PBEsol run on tiemannite (mercury selenide) finished: cell volume per atom = 29 A^3/atom [experiment: volume = 28.07 Å³/atom (diffraction)]
PBEsol run on Ti2Ir4Ni2B (space group I4/mmm) finished: density of electronic states g(E) within roughly 0.2 eV on either side of the Fermi level = 0.626 states/eV per atom, VRH shear modulus G = 108.0 GPa, Young's modulus (Voigt–Reuss–Hill average) = 286.6 GPa, second-order elastic constant C11 = 487.9 GPa, second-order elastic constant C12 = 184.9 GPa, second-order elastic constant C13 = 190.6 GPa
TASK run on tetragonal LiLuO2 (space group #141) finished: hole effective mass m_h* harmonically averaged over directions = 1.001 m_0
r²SCAN run on orthorhombic Hf3In3Ti2 (space group #71), +2.4% shear strain between [001] and [100] finished: mean nearest-neighbor separation = 2.957 Å, distance from hafnium to the closest atom in its first coordination shell = 2.993 Å, maximum distance from Hf to its first-shell neighbors = 3.241 Å
HSEsol run on cubic F6PbRbRh (space group #216), at 4 GPa finished: computed direct gap E_g,dir = 4.135 eV
r²SCAN run on Ti2PdNiSi4 (space group Pm), -2.4% uniaxial strain along [010] finished: computed bandgap energy = 0.0 eV
PBEsol run on tetragonal Cu14MnSn (space group #123) finished: magnetization M = 0.3 Bohr magnetons per atom
PBEsol+SOC run on tetragonal MnPd (space group #123) (remark: not the ground state) finished: largest atomic spin magnetic moment = 3.845 μB, largest magnitude of the atomic orbital moment μ_L = 0.029 μB [experiment: MnPd (CuAuI type, P4/mmm): ordered moment = 4.4 μB (for Mn, 298 K, neutron diffraction)]
HSE06 run on trigonal AsO6PbSb (space group #149), on the lattice of BaSbAsO6 finished: computed bandgap energy = 3.8 eV
r²SCAN run on tetragonal AlAs4Ga2In (space group #111) finished: θ_D from the mean sound velocity = 324.8 K
r²SCAN run on trigonal GeMn2Rh3 (space group #164) finished: B_0 = 196 GPa
MACE-MPA-0 (machine-learned potential) run on wurtzite InAs (space group P63mc), +1.6% biaxial strain in the (10-10) plane finished: cell volume per atom = 30 A^3/atom [experiment: unstrained InAs (F-43m): volume = 27.79 Å³/atom (diffraction)]
r²SCAN run on monoclinic BiP3Si2Zn2 (space group #5) (remark: doubtful) finished: electron effective mass m* = 0.31 m_0
r2SCAN+D3(BJ) run on monoclinic C10H4N4S4 (space group #14) finished: lattice parameter along the a axis = 5.820 Å, unit-cell parameter b = 5.766 Å, c = 17.19 Å, volumetric mass density = 1.814 g/cm³, mean nearest-neighbor separation = 1.306 Å, β (conventional cell) = 101.8 degrees [experiment: a = 5.814, b = 5.81, c = 17.366 Å (single crystal, 291 K, single-crystal X-ray diffraction, on the paper's own axes)]
BEEF-vdW run on hexagonal Bi2NiV6 (space group #189) finished: cell volume per atom = 16 A^3/atom
r²SCAN run on tetragonal Co3Fe2MnNi2 (space group #115), on the lattice of MnCo3Pt2Ni2 finished: density of electronic states g(E) within roughly 0.2 eV on either side of the Fermi level = 0.683 states/eV per atom, spin polarisation near the Fermi level = -59.12 %, largest atomic spin magnetic moment = 3.782 μB, μ_orb of the most magnetic element = 0.013 μB
r2SCAN+D3(BJ) run on C20H20F6O4PS12 (space group P-1), at 0.5 GPa finished: cell volume per atom = 11 A^3/atom [experiment: C20H20F6O4PS12 (P-1) at ambient pressure: volume = 12.20 Å³/atom (293 K, diffraction)]
PET-OMAD-S (machine-learned potential) run on rhombohedral Hg2Mg3S4Se (space group #160), +3% shear strain between [11-20] and [0001] finished: E_strained − E_unstrained = 0.854 meV per atom, τ = 0.386 GPa
PBEsol run on tetragonal Mo3P2 (space group #127) finished: computed bandgap energy = 0.0 eV
r²SCAN run on cubic AgF6TlV (space group #216), -1.5% biaxial strain in the (111) plane finished: magnetization M = 0.1 Bohr magnetons per atom
PBEsol run on rhombohedral Hf2Mn3Ni (space group #166) finished: ΔH_f = -0.3 eV/atom
revTPSS run on CaBe2Ge2-type Ir2Si2Y, +1.2% uniaxial strain along [001] finished: computed bandgap energy = 0.0 eV [experiment: unstrained Ir2Si2Y (P4/nmm): band gap = 0 eV (a metal, no gap)]
PBEsol run on HfZrGe2O8 (space group Cm) finished: electron effective mass m* = 0.53 m_0
PBEsol run on orthorhombic Fe2Ni5Pt (space group #65), +1.5% biaxial strain in the (001) plane finished: magnetization M = 1.2 Bohr magnetons per atom
PBEsol+D3(BJ) run on rhombohedral Al3In5N4Sb4 (space group #160) finished: computed bandgap energy = 0.0 eV
PBEsol+D3(BJ)-ATM run on tetragonal K4O5W (space group #79), +2% biaxial strain in the (110) plane finished: E_strained − E_unstrained = 2.737 meV per atom, average in-plane stress (tensile positive) = 1.233 GPa
DD-RSH-CAM run on orthorhombic Cd3STe2 (space group #44) finished: computed bandgap energy = 1.4 eV
LDA+U run on trigonal CoO2S2Sr2Zn (space group #156) finished: magnetization M = 0.4 Bohr magnetons per atom
HSE12s run on AlB2 (space group P6/mmm), +1% uniaxial strain along [11-20] finished: density of electronic states g(E) within roughly 0.2 eV on either side of the Fermi level = 0.107 states/eV per atom, E_strained − E_unstrained = 1.488 meV per atom, uniaxial stress (tension positive) = 5.807 GPa
HSE06 run on monoclinic HgMgS3SeZn2 (space group #8) finished: computed direct gap E_g,dir = 2.125 eV, hole effective mass m_h* harmonically averaged over directions = 0.418 m_0
HSE06 run on orthorhombic Al2SSe2 (space group #71) finished: computed bandgap energy = 0.9 eV
r²SCAN run on monoclinic Nb2S5 (space group #12) finished: cell volume per atom = 25 A^3/atom